Calculated properties

## Pt₃GeBi₅ in P31m, #157
r²SCAN+rVV10 results
calculated band-gap energy: 0.00 eV

## NaTaCl₆ in P-31c, #163
HSE06 hybrid DFT results
calculated minimum direct band gap: 4.01 eV

## Rb2TcNCl5 in I4/mmm
r²SCAN+rVV10 results
formation energy per atom: -1.56 eV atom⁻¹

## BaSi3P2S4 in C2
r²SCAN+rVV10 results
theoretical density: 3.01 g/cm3
E_coh: 4.54 eV atom⁻¹

## NaZnSb in P4/nmm, #129
r²SCAN+rVV10 results
atomic volume: 23.8 Å³/atom
experiment: volume = 24.61 Å³/atom (diffraction)

## BaAuPb in P-6m2, #187
r2SCAN meta-GGA results
total magnetic moment per atom: 0.00 μ_B/atom

## BaZnPb in P6₃/mmc, #194
r2SCAN meta-GGA results
atomic volume: 33.0 Å³/atom
experiment: volume = 32.34 Å³/atom (diffraction)

## Ra2NbMoO6 in Fm-3m
r2SCAN meta-GGA results
atomic volume: 14.2 Å³/atom

## NaSb₄F₁₃ in P1, #1, gap: HSE06, wavelength: 589, thickness: 500
r²SCAN+D3 with independent particles and HSE06's gap results
ion-clamped dielectric constant within the independent-particle approximation (IPA): 2.71

## Tl₂WO₄ in P-3m1, #164
r2SCAN meta-GGA results
atomic volume: 20.0 Å³/atom

## MnOF in I4₁/a, #88
r2SCAN meta-GGA results
atomic volume: 11.3 Å³/atom

## WBe₂ in Fd-3m, #227
DFT (PBE) results
total magnetic moment per atom: 0.00 μ_B/atom

## Cu₂HgAlS₄ in I-42m, #121
r2SCAN meta-GGA results
atomic volume: 19.8 Å³/atom

## La₂GeI₂ in P-3m1, #164
r²SCAN+D4 results
formation energy per atom: -1.50 eV atom⁻¹

## W₂FeNiB₂ in Pmn2₁, #31
r2SCAN meta-GGA results
modulus of rigidity: 183 GPa
Young's modulus (Y): 459 GPa

## Ba₂Cr(BO₃)₂ in C2/m, #12
r²SCAN+U+rVV10 results
formation energy per atom: -2.86 eV atom⁻¹

## UPS in Pmma, #51
r2SCAN meta-GGA results
calculated band-gap energy: 0.00 eV
experiment: UPS (P4/nmm): band gap = 0 eV (a metal, no gap)

## tephroite (Mn₂SiO₄)
r²SCAN+U results
atomic volume: 11.6 Å³/atom
experiment: volume = 11.62 Å³/atom (diffraction)

## U2Ga2Te in R-3m
DFT (PBE) results
total magnetic moment per atom: 1.12 μ_B/atom

## CuRuO₃ in C2, #5
r²SCAN linear response, mean field results
linear-response MFA antiferromagnetic transition temperature T_N: 324 K

## NeFeF₃ in Pm-3m, #221
r²SCAN+U results
largest atom-resolved magnetic moment: 4.09 μB
μ0M: 0.00 T
min(E_non-FM) − EFM: -167 meV per magnetic atom

## Ruddlesden–Popper Sr₃Ti₂O₇
r2SCAN meta-GGA results
formation energy per atom: -3.41 eV atom⁻¹

## CsTlO in C2/m
r2SCAN meta-GGA results
atomic volume: 28.6 Å³/atom

## Ir₃Zn in Pm-3m, #221
DFT (PBE) results
atomic volume: 14.4 Å³/atom

## NbV₂Al in Fm-3m, #225
r2SCAN meta-GGA results
atomic volume: 15.5 Å³/atom

## Ti₇Ni₁₄Si₈ in Fm-3m, #225
the learned potential PET-OMATPES, at its own relaxed structure and not DFT's results
MLIP-relaxed volume: 12.46 Å³/atom
formation energy from a machine learning potential at its own optimized geometries: -0.478 eV atom⁻¹
ΔE_MLIP vs. competing phases (all phases MLIP-relaxed): 267 meV atom⁻¹

## Ni9O10 in Cmmm
r²SCAN+U results
formation energy per atom: -1.08 eV atom⁻¹

## Mg₂SnO₄ in Pnma, #62
r2SCAN meta-GGA results
calculated band-gap energy: 2.60 eV

## Fe₃Os₃Ga₂ in P-4m2, #115
r2SCAN meta-GGA results
theoretical density: 13.81 g/cm3
E_hull (compound itself excluded from the hull): 143 meV atom⁻¹
E_coh: 5.47 eV atom⁻¹
DOS at EF: 0.80 per eV per atom

## LiSi₂BO₆ in I-42d, #122
DFT (PBE) results
total magnetic moment per atom: 0.00 μ_B/atom

## LaCoH₆ in R-3m, #166
HSE06 hybrid DFT results
calculated band-gap energy: 3.17 eV

## Rb2ThF6 in P-62m
HSE06 hybrid DFT results
calculated minimum direct band gap: 8.80 eV